DFT results

Q: What does HSEsol give for CsErHgSe3 (Cmcm)?
A: The volume is 30.2 Å³ per atom.

Task: estimate the r2SCAN+rVV10 result for orthorhombic TiSn3O8 (Immm).
Answer: volume 11.6 Å³ per atom

Task: estimate the r2SCAN+D4 result for dimorphite (As4S3) (Pnma).
Answer: volume 26.9 Å³ per atom
In experiments on it, the volume is 26.08 Å³/atom (diffraction).

Task: estimate the r2SCAN+U result for triclinic CrNb(P2O7)2 (P1).
Answer: volume 13.3 Å³ per atom